Calculated properties

crystal, symmetry, case, theory, remark, result, expt.
BiSbTe3, -, "freestanding sheet, two layers, turned 180°, Te over Te", PBE+D3(BJ), doubtful, ionization energy 4.88 eV, -
GaSe, -, freestanding sheet, DFT (LDA), -, ionization energy 6.06 eV, -
MnCoPtNi, P4mm, -, DFT-PBEsol, -, "near-Fermi-level density of states (DOS, window half-width ≈ 0.4 eV) 1.185 states/eV per atom; degree of spin polarisation around EF -38.66 %; maximum site-projected spin moment 3.345 μB", -
V6NiSi, P-4m2, 2 + 2 superlattice, DFT-PBEsol, -, E_form -0.34 eV per atom, -
BiSbSe2Te, -, sheet, DFT-HSE06, -, computed minimum direct band gap 1.580 eV, -
Bi2AuAgBa2, "P-6m2, hexagonal", 1 + 1 superlattice, RPBE, -, volume per atom 35.4 Å3/atom, -
Bi2S3, -, "freestanding sheet, two layers, parallel, S over S", PBE+D3(BJ), -, EA 5.27 eV, -
Zn4ThLa, "Pmmm, orthorhombic", 1 + 1 superlattice, DFT-PBEsol, -, "near-Fermi-level density of states (DOS, window half-width ≈ 0.4 eV) 0.843 states/eV per atom", -
Si-I, -, -, LAK, -, G_VRH 75.06 GPa; E_Hill 179.2 GPa; elastic tensor component C11 175.4 GPa; elastic tensor component C12 58.37 GPa; elastic tensor component C44 88.67 GPa, "shear modulus = 65 GPa (single crystal, approximate), Young's modulus = 160 GPa (298 K), C11 = 165.7 GPa (single crystal, 298 K, adiabatic), C12 = 63.9 GPa (diamond, single crystal, pure), C44 = 79.5 GPa (diamond cubic, single crystal, 300 K, picosecond acoustics phonon imaging)"
Cd2AsBr, -, "freestanding sheet, two layers, turned 180°, Cd over Cd", SevenNet-l3i5+D3(BJ) (machine-learned potential), -, bilayer E_bind per unit area 0.169 J/m², -
SnHfS2Se2, "P3m1, trigonal", -, rev-vdW-DF2, -, cell parameter a 3.731 Å; cell length c 12.16 Å; ρ_calc 5.882 g/cm3; ⟨dNN⟩ 2.637 Å; avg. distance from Hf to its 6 NNs 2.568 Å, -
MoSSe, -, "sheet, two layers, turned 180°, S over a hollow", rev-vdW-DF2, -, bilayer E_bind per unit area 0.326 J/m², -
TaBiSr2O6, "Amm2, orthorhombic", -, DFT-r2SCAN, doubtful, hole eff. mass (directional harmonic avg.) 1.918 m_0, -
ordered ZnAl0.5In0.5PS, "R3m, rhombohedral", 2 + 2 superlattice, SevenNet-l3i5 (machine-learned potential), -, volume per atom 22.1 Å3/atom, -
GaS, -, "freestanding sheet, two layers, parallel, S over S", HSE06@PBE, -, computed minimum direct band gap 3.220 eV, -
BiSbSTe2, -, "freestanding sheet, two layers, parallel, Te over Te", DFT-HSE06, doubtful, EA 5.50 eV, -